Computed values

[DFT (r2SCAN)] BaZn(BO3)F (P-6), (11-20) surface, ending in O over O and BaZnBF, from the bulk band edges: ionization energy = 6.59 eV
[hybrid DFT (HSE06)] RuP2O7 (P-1), (010) surface, ending in PO over O and O, from the bulk band edges: ionization energy = 8.58 eV
[hybrid DFT (HSE06)] tetragonal Ag2InBSe4 (101) (I-4), outermost layer Ag, subsurface Se, from the bulk band edges: ionization energy = 5.77 eV
[hybrid DFT (HSE06)] triclinic C10H8CoN6O4S2 (100) (P-1), outermost layer H, subsurface CO (out of CH2O) and H, from the bulk band edges: ionization energy = 5.23 eV
[r²SCAN+rVV10] 1T-ZrS2 (0001), outermost layer S, subsurface Zr, from the bulk band edges: ionization energy = 6.55 eV [experiment: ZrS2 (P-3m1): ionisation energy 6.9 eV (single crystal, (001) face, photoemission threshold)]
[hybrid DFT (HSE06)] monoclinic Rb2NaMnO4 (010) (P21/m), outermost layer O, subsurface Rb2NaMnO2, from the bulk band edges: ionization energy = 5.80 eV
[hybrid DFT (HSE06)] trigonal BaPdWO6 (11-20) (P312), outermost layer O, subsurface O, from the bulk band edges: ionization energy = 7.68 eV
[hybrid DFT (HSE06)] monoclinic ordered CdGeAs1.5P0.5 (110) (C2), outermost layer a half-occupied layer of As, subsurface Cd, from the bulk band edges: ionization energy = 4.62 eV
[DFT (r2SCAN)] tetragonal Cu2GaBS4 (110) (I-4), outermost layer CuBS2, subsurface S, from the bulk band edges: ionization energy = 5.52 eV
[hybrid DFT (HSE06)] orthorhombic BiSbSe3 (103) (Pnma), outermost layer Se (out of BiSbSe), subsurface Sb, Se, Bi, Se and Se, from the bulk band edges: ionization energy = 5.57 eV
[DFT (r2SCAN)] monoclinic K2PaF7 (20-1) (C2/c), outermost layer a half-occupied layer of F, subsurface F, from the bulk band edges: ionization energy = 8.68 eV
[hybrid DFT (HSE06)] monoclinic BaMoO3(SeO3) (P21/c), (11-1) slab, outermost layer O, subsurface BaOSe and O, from the bulk band edges: ionization energy = 7.21 eV